Calculated properties

PET-OMat-S (machine-learned potential) predicts that Nb$_{2}$TiVO$_{8}$ [C2/m, monoclinic] (remark: without LO-TO splitting) has an ω$_{max}$(Γ) of 690 cm⁻¹. MACE-MPA-0 (machine-learned potential) predicts that Sn$_{2}$FeNbO$_{6}$ [P4/mmm, tetragonal] (remark: without LO-TO splitting) has an ω$_{max}$(Γ) of 624 cm⁻¹. Measurements on unstrained BaTiO3 (P4mm) find a highest zone-centre phonon of 515 cm⁻¹ (single crystal, Raman). rigid-ion Morse (force field) predicts that tetragonal BaTiO$_{3}$ [P4mm, tetragonal] (uniaxial strain ∥ [001]: +1%) (remark: doubtful; without LO-TO splitting) has an ω$_{max}$(Γ) of 643 cm⁻¹. MACE-MPA-0 (machine-learned potential) gives NaAuO [Cmme] (remark: without LO-TO splitting) an ω$_{max}$(Γ) of 559 cm⁻¹. WC predicts that AlB2-type TaB$_{2}$ [P6/mmm, hexagonal] (remark: without LO-TO splitting) has an ω$_{max}$(Γ) of 803 cm⁻¹. PET-MAD-S 1.6+D3(BJ) (machine-learned potential) gives ScGaZnO$_{4}$ [R3m, rhombohedral] (at the lattice parameters of InGaZnO$_{4}$) (remark: without LO-TO splitting) an ω$_{max}$(Γ) of 649 cm⁻¹. PBE+D3(BJ) predicts that In$_{2}$TeSe [R3m, rhombohedral] (remark: without LO-TO splitting) has an ω$_{max}$(Γ) of 209 cm⁻¹. DFT (LDA) predicts that HfZr$_{3}$O$_{8}$ [C222, orthorhombic] (remark: without LO-TO splitting) has an ω$_{max}$(Γ) of 808 cm⁻¹.